First-principles data

Ag2B in P63/mmc was studied in r²SCAN-L, where its ΔE_f equals 0.78 eV atom⁻¹. Within LDA, AlSc3Zn2O8 in #166 (fixed Zn2Ga3AlO8 cell) is found to have a calculated band gap E_g of 3.49 eV. GaPtV in #63 (uniaxial strain ∥ [010]: -3%) was studied in MACE-MPA-0 (machine-learned potential), where its strain energy equals 7.170 meV/atom and its applied uniaxial stress (σ > 0 for tension) equals -5.727 GPa. NbTiN in P4/nmm was studied in r2SCAN, where its K_0 equals 210 GPa. GdAu2Si2 in P4/nmm was studied in PBEsol+SOC, where its magnetic moment per atom equals 1.38 Bohr magnetons per atom. MnCrO2F2 in #65 was studied in MS-PBEl, where its density of states within about 0.2 eV of the Fermi energy equals 0.066 states/eV per atom, its spin polarization ratio near the Fermi energy equals 100 % and its max. atomic spin moment m_s equals 3.778 Bohr magnetons. Within GLLB-SC, Mg6S5Se in #12 is found to have a harmonic average of the effective mass of holes over crystal directions of 0.559 m_e. CuRhO3 in #12 was studied in PBEsol (remark: doubtful: the average over energy may be far from the value at the Fermi level itself, and can even change the other way), where its density of states within about 0.2 eV of the Fermi energy equals 0.760 states/eV per atom. Ca2HgO2Cl2 in C2/m was studied in PBEsol, where its effective mass of electrons equals 0.62 m_e. LaGaO3 in Pm-3m was studied in vdW-DF-C09, where its ΔE_f equals -3.02 eV atom⁻¹. RhAg3Cu4 in P2/m was studied in HSE06, where its density of states within about 0.2 eV of the Fermi energy equals 0.353 states/eV per atom. Al4In2PSb5 in #8 was studied in PBEsol+D3, where its effective mass of electrons equals 0.07 m_e. monoclinic NbAlO4 in #12 ([010] axis strained by +1.5%, remaining dimensions unchanged) was studied in r²SCAN+D3(BJ), where its strain energy equals 2.860 meV/atom and its applied uniaxial stress (σ > 0 for tension) equals 5.142 GPa. Within LDA, a sheet of InSiTe3 (in-plane ε_xx = ε_yy = +3%) is found to have a calculated band gap E_g of 0.84 eV. Within r2SCAN, V2ZnSe4 in #12 (ε_biax = +0.5% in the (001) plane) is found to have a calculated band gap E_g of 0.00 eV. Within SevenNet-l3i5 (machine-learned potential), MgCdRh8Zn4Sn2 in I4/mmm is found to have a ΔE_f of -0.46 eV atom⁻¹. K4Na2PBi in #187 was studied in WC, where its ΔE_f equals -0.40 eV atom⁻¹. Within r2SCAN, TiCaGe2O7 in #5 (ε_biax = +0.5% in the (001) plane) is found to have a calculated band gap E_g of 3.59 eV. Within PBEsol, CsNa2Cl3 in P-3m1 is found to have a K_0 of 21 GPa. Within r2SCAN, Al4IrNiLu2 in #38 (ε_biax = +1.5% in the (010) plane) is found to have a volume of 17.8 A^3/atom. Within HSE06, FeSeO in #14 is found to have a calculated band gap E_g of 3.00 eV. Within MACE-MPA-0 (machine-learned potential), CdGeP2 chalcopyrite is found to have a Voigt–Reuss–Hill shear modulus of 23.24 GPa, a Hill-averaged Young's modulus of 62.44 GPa, a C11 of 99.51 GPa, a C12 of 62.89 GPa, a C13 of 55.09 GPa and a C33 of 70.00 GPa. Within r2SCAN, HfCuO3 in #148 is found to have a volume of 11.3 A^3/atom. Within HSE06, ordered Hg0.25Cd0.75Te in #160 is found to have a calculated smallest direct gap of 0.910 eV. In experiments on Hg0.25Cd0.75Te (alloy, F-43m), the optical gap is 1.15 eV (film, electrodeposited as x = 0.72, annealed at 300 C with Hg loss, optical absorption). BaK2SiSe4 in #121 was studied in MACE-MPA-0 (machine-learned potential), where its ΔE_f equals -1.16 eV atom⁻¹. Within PBEsol, Bi2CdO4 in #12 (remark: without LO-TO splitting) is found to have a maximum zone-center phonon frequency (no LO-TO splitting) of 498 cm⁻¹. TaHfS3Se in #8 was studied in r²SCAN+D3(BJ), where its ΔE_f equals -1.45 eV atom⁻¹. Within PBEsol, Ru3Cr5 in #65 (fixed Cr5Fe3 cell) is found to have a density of states within about 0.2 eV of the Fermi energy of 0.979 states/eV per atom, a Voigt–Reuss–Hill shear modulus of 137.8 GPa, a Hill-averaged Young's modulus of 376.2 GPa, a ν_VRH of 0.365, a speed of sound (longitudinal, polycrystalline) of 7.792 km/s and a v_t (polycrystal) of 3.592 km/s. Y3InS6 in Cmc21 (-2.25% uniaxial strain along [100], other dimensions held) was studied in PBEsol (remark: doubtful), where its harmonic average of the effective mass of holes over crystal directions equals 0.581 m_e. L12 FePt3 in Pm-3m (+1.6% uniaxial strain along [111]) was studied in MACE-MPA-0 (machine-learned potential) (remark: not the ground state), where its strain energy equals 3.588 meV/atom and its applied uniaxial stress (σ > 0 for tension) equals 4.750 GPa. Within r²SCAN+D3(BJ), C8H6N2O2S4 in #2 (at 1.5 gigapascals) is found to have a volume of 11.2 A^3/atom. In the lab, C8H6N2O2S4 (P-1) at ambient pressure shows a volume of 12.81 Å³/atom (298 K, diffraction). ReMo2S4Se2 in #8 was studied in LDA, where its density of states within about 0.2 eV of the Fermi energy equals 0.576 states/eV per atom.